DFT-PBEsol gives cubic Nb3Au [Pm-3n] (same cell size and shape as Nb3Rh) a density of states within about 0.2 eV of the Fermi level of 1.306 states/eV per atom.
revPBE predicts that cubic Na3SbTe4 [Pm-3m] (remark: doubtful) has a density of states within about 0.2 eV of the Fermi level of 0.795 states/eV per atom.
rVV10 gives rhombohedral HfTa2Nb2Ge5 [R3m] a density of states within about 0.2 eV of the Fermi level of 0.508 states/eV per atom.
DFT (LDA) predicts that tetragonal Mg2PdZn [P4/mmm] (under uniaxial strain of +1% in the [001] direction, other dimensions fixed) has a density of states within about 0.2 eV of the Fermi level of 0.306 states/eV per atom.
DFT-PBEsol predicts that rutile-type molybdenum dioxide has a density of states within about 0.2 eV of the Fermi level of 0.297 states/eV per atom.
WC predicts that Au [Im-3m] (remark: doubtful) has a density of states within about 0.2 eV of the Fermi level of 0.290 states/eV per atom.
DFT-PBE gives cubic Li2PtGa [F-43m] a density of states within about 0.2 eV of the Fermi level of 0.347 states/eV per atom, a mean Fermi velocity of 8.494 10⁵ m/s, a Drude plasma energy (mean over directions) of 7.214 eV and a resistivity times mean free path, ρλ (mean over directions) of 8.847 10⁻¹⁶ Ω m².
DFT-PBE gives fcc iridium [Fm-3m] a density of states within about 0.2 eV of the Fermi level of 0.941 states/eV per atom, a mean Fermi velocity of 7.743 10⁵ m/s, a shear modulus (Hill average) of 223.4 GPa, a Young's modulus (Hill average) of 552.7 GPa, an elastic constant C11 of 587.1 GPa and an elastic constant C12 of 231.3 GPa. In experiments on it, the shear modulus is 210 GPa (fcc, 298 K, annealed), the Young's modulus is 524 GPa (annealed), the C11 is 580 GPa (single crystal, 300 K) and the C12 is 242 GPa (fcc, 298 K).
PBE+D3 gives Ag3AuCu2Sn2 [Amm2] (at 15 GPa) a density of states within about 0.2 eV of the Fermi level of 0.249 states/eV per atom.
DFT-PBE gives rhombohedral Ge5SiC2 [R3m] ((0001)-plane biaxial strain: -1%) a density of states within about 0.2 eV of the Fermi level of 0.103 states/eV per atom, an energy relative to the unstrained cell of 2.117 meV/atom and a mean in-plane stress, positive in tension of -1.831 GPa.
DFT-PBEsol predicts that hexagonal TaWO4 [P-6m2] ((0001)-plane biaxial strain: -0.75%) has a density of states within about 0.2 eV of the Fermi level of 0.493 states/eV per atom.
DFT (LDA) predicts that rock-salt cadmium selenide (remark: doubtful) has a density of states within about 0.2 eV of the Fermi level of 0.226 states/eV per atom.
optB88-vdW predicts that orthorhombic AuCuSn8 [C222] (under uniaxial strain of +2% in the [100] direction, other dimensions fixed) (remark: doubtful) has a density of states within about 0.2 eV of the Fermi level of 0.546 states/eV per atom.
DFT-PBE predicts that 4H-Ag [P63/mmc] (started as P63/mmc) has a density of states within about 0.2 eV of the Fermi level of 0.267 states/eV per atom and a mean Fermi velocity of 13.87 10⁵ m/s.
DFT-PBE gives cubic SnH2 [Fm-3m] a density of states within about 0.2 eV of the Fermi level of 0.220 states/eV per atom and a mean Fermi velocity of 9.527 10⁵ m/s.
DFT-PBE gives orthorhombic PbGe7 [Pmm2] a density of states within about 0.2 eV of the Fermi level of 0.088 states/eV per atom, a shear modulus (Hill average) of 34.11 GPa and a Young's modulus (Hill average) of 83.92 GPa.
DFT-PBEsol gives Pt2GeSi [Pmn21] (+1.5% uniaxial strain along [010]) a density of states within about 0.2 eV of the Fermi level of 0.236 states/eV per atom, an energy relative to the unstrained cell of 1.339 meV/atom and a uniaxial stress, positive in tension of 1.744 GPa.
DFT-PBE predicts that orthorhombic MnHg2Ga2 [Fmmm] (remark: not the ground state) has a density of states within about 0.2 eV of the Fermi level of 0.466 states/eV per atom, a spin polarisation near the Fermi level of -64.02 % and a largest spin moment on one atom of 1.529 μB.
DFT (LDA) predicts that orthorhombic VHf2NbC4 [Pmmm] has a density of states within about 0.2 eV of the Fermi level of 0.401 states/eV per atom.
DFT-PBEsol gives trigonal PdCo2 [P-3m1] a density of states within about 0.2 eV of the Fermi level of 0.852 states/eV per atom, a mean Fermi velocity of 3.787 10⁵ m/s, a spin polarisation near the Fermi level of -60.61 % and a largest spin moment on one atom of 1.761 μB.
DFT-PBE gives tetragonal ZrCuPb2 [P4/nmm] (same cell size and shape as ZrCuSn2) a density of states within about 0.2 eV of the Fermi level of 0.515 states/eV per atom.
DFT-PBEsol predicts that orthorhombic TaMo [Cmmm] (same cell size and shape as WMo) has a density of states within about 0.2 eV of the Fermi level of 0.601 states/eV per atom and a mean Fermi velocity of 7.644 10⁵ m/s.
DFT (r2SCAN) gives TaWCo6 [P-6m2] (+2.4% uniaxial strain along [11-20]) a density of states within about 0.2 eV of the Fermi level of 0.913 states/eV per atom.
optB86b-vdW predicts that Li2IrIn [F-43m] has a density of states within about 0.2 eV of the Fermi level of 0.318 states/eV per atom and a mean Fermi velocity of 7.766 10⁵ m/s.
DFT-PBE gives MnP-type nickel monosilicide [Pnma] (ε_[010] = -1%, uniaxial) a density of states within about 0.2 eV of the Fermi level of 0.251 states/eV per atom.
DFT-PBEsol gives L12 Ni3Ga a density of states within about 0.2 eV of the Fermi level of 0.938 states/eV per atom, a mean Fermi velocity of 2.338 10⁵ m/s, a spin polarisation near the Fermi level of -40.21 % and a largest spin moment on one atom of 0.257 μB.
DFT-PBEsol gives orthorhombic lanthanum cobaltite [Imma] (ferromagnetic order) a density of states within about 0.2 eV of the Fermi level of 0.760 states/eV per atom, a spin polarisation near the Fermi level of -68.63 % and a largest spin moment on one atom of 1.072 μB.
DFT-PBE predicts that cubic AuZn3 [Pm-3m] (same cell size and shape as AuCu3) (remark: doubtful) has a density of states within about 0.2 eV of the Fermi level of 0.220 states/eV per atom.
DFT-PBEsol gives orthorhombic VSnS4 [Cmmm] (at 1.5 gigapascals) a density of states within about 0.2 eV of the Fermi level of 0.378 states/eV per atom, a spin polarisation near the Fermi level of 62.52 % and a largest spin moment on one atom of 1.086 μB.
DFT (r2SCAN) gives tetragonal TaMo3 [P4/mmm] a density of states within about 0.2 eV of the Fermi level of 0.445 states/eV per atom.
DFT-PBEsol gives orthorhombic Fe2PtNi [Pmm2] a density of states within about 0.2 eV of the Fermi level of 0.890 states/eV per atom, a mean Fermi velocity of 2.938 10⁵ m/s, a spin polarisation near the Fermi level of -48.99 % and a largest spin moment on one atom of 2.656 μB.
DFT (LDA) gives monoclinic Si4CSn3 [Pm] (at 0.5 gigapascals) (remark: doubtful: the k-mesh, or the interpolation on it, may be too coarse) a density of states within about 0.2 eV of the Fermi level of 0.212 states/eV per atom.